DFT-PBEsol predicts that rhombohedral MnSiO3 (R-3, No. 148) has a net magnetic moment μ of 0.0 Bohr magnetons per atom. DFT (r2SCAN) gives monoclinic NiAlF5 (C2/m, No. 12) a net magnetic moment μ of 0.0 Bohr magnetons per atom. DFT (r2SCAN) predicts that tetragonal Mn4FeNi5 (P4/mmm, No. 123) has a net magnetic moment μ of 2.2 Bohr magnetons per atom. revPBE predicts that rhombohedral TiAl3O6 (R3, No. 146) (biaxially strained by +2.25% in the (0001) plane) has a net magnetic moment μ of 0.1 Bohr magnetons per atom. DFT-PBEsol predicts that BaFeF4 (Cmc21) has a net magnetic moment μ of 0.7 Bohr magnetons per atom. DFT-PBE gives Cr3MnSi4 (R3) a net magnetic moment μ of 0.4 Bohr magnetons per atom. DFT-PBEsol gives monoclinic CrCoSn2 (P2/m, No. 10) a net magnetic moment μ of 0.6 Bohr magnetons per atom. DFT-PBEsol predicts that K3MoBr6 (Fm-3m) has a net magnetic moment μ of 0.3 Bohr magnetons per atom. DFT-PBE gives cubic BaRuO3 a net magnetic moment μ of 0.4 Bohr magnetons per atom. Experiment gives BaRuO3 (Pm-3m) a saturation moment per atom of 0.16 μB (3C cubic perovskite). WC gives trigonal Pr2O3 (P-3m1, No. 164) (-1% uniaxial strain parallel to [0001]) a net magnetic moment μ of 0.8 Bohr magnetons per atom. DFT-PBE predicts that tetragonal ZnCr2O4 (I4_1/amd, No. 141) (biaxially strained by +2.25% in the (001) plane) has a net magnetic moment μ of 0.0 Bohr magnetons per atom. DFT (r2SCAN) predicts that cubic Cd3MnO4 (Pm-3m, No. 221) has a net magnetic moment μ of 0.0 Bohr magnetons per atom. DFT-PBEsol gives L21 MnFe2Al (constrained to the MnFe2Si lattice) a net magnetic moment μ of 0.5 Bohr magnetons per atom. In experiments on unstrained MnFe2Al (Fm-3m), the saturation moment per atom is 0.3425 μB (2 K, spontaneous magnetization). DFT-PBE predicts that cubic Ni (Fm-3m, No. 225) has a net magnetic moment μ of 0.7 Bohr magnetons per atom. Experiment gives it a saturation moment per atom of 0.6 μB (bulk). DFT-PBE predicts that RhCo2Pt3 (P4/mmm) (+1% uniaxial strain along [100]) has a net magnetic moment μ of 0.8 Bohr magnetons per atom. DFT-PBEsol predicts that orthorhombic V2S5 (Pbam, No. 55) (pressurized to 10 GPa) has a net magnetic moment μ of 0.1 Bohr magnetons per atom.